[TPSS] LiRuN in #186, +2.4% biaxial strain in the (0001) plane: average volume per atom = 13.0 Å^3/atom
[r2SCAN] KLaHf2O6 in #38: average volume per atom = 13.7 Å^3/atom
[BLYP] HgMgS2 in P3m1, -2% uniaxial strain along [0001]: average volume per atom = 26.5 Å^3/atom
[PET-OMat-S (machine-learned potential)] Al6N5Sb in #8: average volume per atom = 13.0 Å^3/atom
[PET-MAD-S 1.6+D3(BJ) (machine-learned potential)] CuBiSeCl2 in #63, +1.6% biaxial strain in the (001) plane: average volume per atom = 22.9 Å^3/atom
[EAM (force field)] B11 TiCu, at 6 GPa: average volume per atom = 14.1 Å^3/atom [experiment: TiCu (P4/nmm) at ambient pressure: volume 14.22 Å³/atom (diffraction)]
[PBE] Na2ZnTe2 in #14: average volume per atom = 30.5 Å^3/atom
[r2SCAN] RbSbF6 in #148: average volume per atom = 16.1 Å^3/atom
[PET-MAD-S 1.6 (machine-learned potential)] Nb3V2CN4 in #38, +3% biaxial strain in the (010) plane: average volume per atom = 10.6 Å^3/atom
[CHGNet 0.3.0 (machine-learned potential)] Y2V2O3S3 in P-4m2: average volume per atom = 17.9 Å^3/atom
[PBE+D3(BJ)] HfZr2S5Se in #156: average volume per atom = 22.1 Å^3/atom
[PBE] SrAgSeCl in #129: average volume per atom = 24.9 Å^3/atom
[PBE+D3(BJ)+SOC] AlBNAs in P-6m2, at 0.5 GPa: average volume per atom = 16.2 Å^3/atom
[PBE] Mn5Rh8C4 in #38: average volume per atom = 12.3 Å^3/atom
[LDA] hexagonal InGaO3 in P63/mmc: average volume per atom = 11.3 Å^3/atom [experiment: volume 11.42 Å³/atom (diffraction)]
[r2SCAN+D3(BJ)] HfPtTe4 in #10: average volume per atom = 29.0 Å^3/atom
[PET-MAD-S 1.6 (machine-learned potential)] InGaPAs in #156, -3% uniaxial strain along [0001]: average volume per atom = 23.9 Å^3/atom
[r2SCAN+rVV10] In2AlSb3 in #156: average volume per atom = 32.9 Å^3/atom
[r2SCAN] tetragonal perovskite BaTiO3: average volume per atom = 12.9 Å^3/atom [experiment: volume 12.86 Å³/atom (diffraction)]
[r2SCAN] TiPtSiGe in #26, +3% biaxial strain in the (001) plane: average volume per atom = 16.5 Å^3/atom
[LAK] CuW3 in #225: average volume per atom = 15.4 Å^3/atom
[PBE] CaCdF4 in #123, +0.8% biaxial strain in the (100) plane: average volume per atom = 13.9 Å^3/atom
[LDA] W3Ge2Si4 in #8, +0.75% biaxial strain in the (100) plane: average volume per atom = 13.8 Å^3/atom
[PBE] Zr3NbTi4Si8 in #25: average volume per atom = 16.1 Å^3/atom